Computed values

Ga4Zr14Sc2CsSi10Sb2 [Cmmm, orthorhombic] | r2SCAN | mean atomic volume 19.8 Å³/atom
Zn13K2Te14 [P-4m2, tetragonal] | r2SCAN+rVV10 | mean atomic volume 28.8 Å³/atom
InLaSrBaO5 [Pnma, orthorhombic] | r2SCAN | mean atomic volume 16.9 Å³/atom
ordered Ta5Te2.5Se6.5 [Cm, monoclinic] | r2SCAN+rVV10 | mean atomic volume 22.3 Å³/atom
Ce8ThC9 [I4/mmm] | r2SCAN | mean atomic volume 17.7 Å³/atom
CoSc2Si2 [C2/m, monoclinic] | r2SCAN | mean atomic volume 16.1 Å³/atom
CoMoSi [Pnma, orthorhombic] | r2SCAN | mean atomic volume 12.4 Å³/atom
GaIr3Mn2 [P4/mmm, tetragonal] | r2SCAN | mean atomic volume 13.9 Å³/atom
YLu2Ba3Li2NaO9 [C222_1, orthorhombic] | r2SCAN+rVV10 | mean atomic volume 14.4 Å³/atom
LiFeSiO4 [Pnma] | HSE06 | mean atomic volume 9.9 Å³/atom
Ga2Zn2SbAsTe2 [Pm, monoclinic] | r2SCAN+rVV10 | mean atomic volume 26.7 Å³/atom
α-lithium boronitride | r2SCAN | mean atomic volume 9.3 Å³/atom [measured: volume 9.45 Å³/atom (diffraction)]
IrSi2 [P-3m1, trigonal] | r2SCAN | mean atomic volume 16.4 Å³/atom
AsPO5 [C2/c, monoclinic] | r2SCAN+rVV10 | mean atomic volume 10.5 Å³/atom [measured: AsPO5 (P212121): volume 11.14 Å³/atom (diffraction)]
Ba3Ag4 [C2/m] | r2SCAN+rVV10 | mean atomic volume 32.6 Å³/atom
SbAsSeS2 [Pnma, orthorhombic] | r2SCAN+D4 | mean atomic volume 25.2 Å³/atom
Be2TaC2 [P-3m1, trigonal] | r2SCAN | mean atomic volume 8.6 Å³/atom
Zn3Cu2Ni2Ge [Pn-3m, cubic] | HSE06 | mean atomic volume 12.4 Å³/atom
NiScGe3 [Cmmm, orthorhombic] | r2SCAN | mean atomic volume 16.8 Å³/atom
Co8Ge13Te11 [P1, triclinic] | r2SCAN | mean atomic volume 20.6 Å³/atom
Ir2FeMg2 [C2/m, monoclinic] | r2SCAN | mean atomic volume 15.9 Å³/atom
AgThAsO [P4/nmm, tetragonal] | r2SCAN | mean atomic volume 18.4 Å³/atom
Ge3P2Se3 [R3m, rhombohedral] | r2SCAN+D4 | mean atomic volume 22.8 Å³/atom
ordered TbGa0.5Al0.5O3 [P2_1/c, monoclinic] | HSE06 | mean atomic volume 10.6 Å³/atom
Ni4GdLa3 [P3m1, trigonal] | r2SCAN | mean atomic volume 25.3 Å³/atom
MoLa6Sb2 [P-62m, hexagonal] | r2SCAN | mean atomic volume 32.1 Å³/atom
Cs5Th10Ga24 [Pmm2] | r2SCAN+rVV10 | mean atomic volume 29.4 Å³/atom
Al2Sr3Ge3O12 [Ia-3d, cubic] | HSE06 | mean atomic volume 11.9 Å³/atom
TaCu16Gd7O32 [P2, monoclinic] | r2SCAN+U | mean atomic volume 11.0 Å³/atom
Mo3Ge2N2 [P-6m2, hexagonal] | r2SCAN | mean atomic volume 12.7 Å³/atom
Ir3YB [Cm, monoclinic] | PBEsol | mean atomic volume 14.9 Å³/atom
RhScSe [F-43m, cubic] | r2SCAN | mean atomic volume 18.4 Å³/atom